Calculated properties

When Al0.25Ga0.25In0.5P (alloy, F-43m) is measured, the band gap is 2.25 eV (disordered alloy, at direct-indirect crossover composition). At the HSEsol level, In2GaAlP4 (indium gallium aluminum phosphide) (P3m1, trigonal) shows a computed widest gap near the Fermi level of 1.380 eV and a computed gap between filled and empty levels of 1.380 eV.
As measured, undoped GaSe (P-6m2) has a band gap of 2.0 eV (300 K). According to PBE+D3(BJ), a neutral Se vacancy (site 1 of 2) in GaSe (P-6m2) (32-atom cell) has a computed widest gap near the Fermi level of 0.329 eV and a computed gap between filled and empty levels of 0.225 eV.
As measured, WSSe (P3m1) has an optical gap of 1.89 eV (film, 1 layer, 4 K, reflectance contrast and photoluminescence). At the PBE+D3(BJ) level, the V_S^0 defect in WSSe (P-3m1, trigonal) (periodic cell with 24 atoms) shows a computed widest gap near the Fermi level of 0.457 eV and a computed gap between filled and empty levels of 0.457 eV.
At the PBE level, TaNbO5 (tantalum niobium oxide) (Pm, monoclinic) shows a computed widest gap near the Fermi level of 1.793 eV and a computed gap between filled and empty levels of 1.793 eV.
In the lab, undoped BaTiS3 (quasi-1D hexagonal, P63cm) shows a band gap of 0.35 eV (polarised infrared transmission). According to PBE, the Ti_i^0 defect in BaTiS3 (barium titanium sulfide) (Pm, monoclinic) (periodic cell with 30 atoms) (remark: doubtful: the moment doesn't fit the electron count, so bands are partly filled on this k-mesh) has a computed widest gap near the Fermi level of 0.395 eV and a computed gap between filled and empty levels of 0.000 eV.
Experimentally, Mg0.25Zn0.75O (alloy, wurtzite, P63mc) has a band gap of 3.8 eV (film, 300 K, optical absorption). At the HSE06@PBE level, a neutral O vacancy in MgZn3O4 (I-42m) (under +2.4% of biaxial strain in the (001) plane, 32-atom cell) shows a computed widest gap near the Fermi level of 2.401 eV and a computed gap between filled and empty levels of 2.401 eV.
At the r2SCAN+D3(BJ) level, the V_Al^0 defect (site 2 of 3) in ScAl3O6 (scandium aluminum oxide) (Cm, monoclinic) (periodic cell with 30 atoms) shows a computed widest gap near the Fermi level of 4.195 eV and a computed gap between filled and empty levels of 0.031 eV.
At the HSE06@PBE level, the Ge_Sn^0 defect (site 2 of 2) in Sn3GeO8 (Immm, orthorhombic) (periodic cell with 24 atoms) shows a computed widest gap near the Fermi level of 1.882 eV and a computed gap between filled and empty levels of 1.882 eV.
According to HSEsol, cubic spinel ZnIn2O4 has a computed widest gap near the Fermi level of 2.614 eV and a computed gap between filled and empty levels of 2.614 eV.
When CuInSe2 (I-42d) is measured, the band gap is 1.03 eV. According to mBJ, chalcopyrite CuInSe2 has a computed widest gap near the Fermi level of 0.460 eV and a computed gap between filled and empty levels of 0.460 eV.
When HgBrI (alloy, Cmc21) is measured, the band gap is 2.7 eV (approximate absorption edge from UV-vis diffuse reflectance). At the HSE06@PBE level, HgBrI (P-4m2, tetragonal) shows a computed widest gap near the Fermi level of 1.747 eV and a computed gap between filled and empty levels of 1.747 eV.
Measurements on Al2O3 (phase not stated) find a band gap of 8.7 eV. According to PBE, Al2O3 (aluminum oxide) (R-3, rhombohedral) has a computed widest gap near the Fermi level of 5.649 eV and a computed gap between filled and empty levels of 5.649 eV.